Compound	Symmetry	Case	lab value	Method	Remark	Volume [Å³/atom]
AgSc4AlSe8	P-42m, tetragonal	-	-	SevenNet-l3i5 (machine-learned potential)	-	30.7
CoAu6In2	C2/m, monoclinic	-	-	SevenNet-l3i5 (machine-learned potential)	doubtful: it relaxed to a cell whose proportions differ from the given one's by over 8%	18.1
MgCd4S3Te2	R3m, rhombohedral	+3% [0001] uniaxial strain	-	PBEsol	-	28.4
Al5Ga3P4As4	Cm	-	-	PBEsol	-	22.0
3R-niobium disulphide	R3m, rhombohedral	pressure: 1 GPa	-	rev-vdW-DF2	-	18.7
Cr4NiGaS8	F-43m, cubic	-	-	PBEsol	-	16.4
InGa4N3Sb2	Imm2	-	-	PBEsol	-	18.2
FeCoNi6	Cmcm, orthorhombic	under biaxial strain of -0.5% in the (010) plane	-	r2SCAN	-	10.7
CrPt2In	P4/mmm	-2.4% biaxial strain in the (001) plane	-	MACE-MPA-0 (machine-learned potential)	-	16.1
W3TaS2Se4Te2	P3m1	-	-	r²SCAN+D3(BJ)	-	21.3
CoPd2Cu3Sn6	P3m1, trigonal	-	-	r2SCAN	-	18.8
TiSn3O8	Immm, orthorhombic	under biaxial strain of +2% in the (001) plane	-	rigid-ion Morse (force field)	-	12.0
LaAlS3	Pm-3m	-	-	LDA	-	19.3
H3Se2	P1, triclinic	pressure: 2 GPa	-	LDA	-	13.0
Mg2RhAl3	R-3m	at 10 GPa	-	r²SCAN+SOC	-	15.3
C10H6Te2	P-1, triclinic	under biaxial strain of -1.2% in the (001) plane	unstrained C10H6Te2 (P-1): volume 13.11 Å³/atom (298 K, diffraction)	r²SCAN+D3(BJ)	-	12.3
PbCl2F3I	Cmce	at 0.5 GPa	-	r²SCAN+D3(BJ)	doubtful: this method may have relaxed the cell to another structure than the given one	21.6
YBiTe	P4/nmm, tetragonal	-	-	PBEsol	-	28.8
Hf3Br2Cl4	P3m1, trigonal	under biaxial strain of -1.5% in the (0001) plane	-	r²SCAN+D3(BJ)	-	21.6
Cr3Re4	I4/mmm	-	-	PBEsol	-	13.2
ScY2AlGaN5	Cm, monoclinic	-	-	r²SCAN+D3(BJ)-ATM+SOC	-	13.9
In2Ga3P5	Imm2	+1.6% biaxial strain in the (100) plane	-	r²SCAN+D4	-	22.6
FeNiF6	R-3, rhombohedral	-	-	r2SCAN	-	11.6
Mg2PN3	Cmc21, orthorhombic	+0.75% [001] uniaxial strain	unstrained Mg2PN3 (Cmc21): volume 10.87 Å³/atom (diffraction)	N12	-	10.5
Cd3Hg5Se4Te4	R3m, rhombohedral	-	-	PET-OMat-S (machine-learned potential)	-	33.6
Pd4AuCuSn2	Pmmm, orthorhombic	-	-	r²SCAN+SOC	-	16.1
Ag2Ga2STe3	P1	P1 order with 67% unlike pairs	-	r2SCAN	-	28.1
TiSi2-type RuAl2	-	+1.2% [010] uniaxial strain	-	PBEsol	-	13.8
BaSrScBiO6	R3, rhombohedral	-	-	LAK	-	14.7
Co5PtAl6	Cmmm, orthorhombic	-	-	EAM (force field)	-	13.2
SrCO3 (strontium carbonate)	R32, rhombohedral	-	SrCO3 (Pnma): volume 12.84 Å³/atom (diffraction)	HSE06	-	14.6
HfPdAg	I4mm, tetragonal	+0.5% [110] uniaxial strain	-	CHGNet 0.3.0 (machine-learned potential)	-	18.1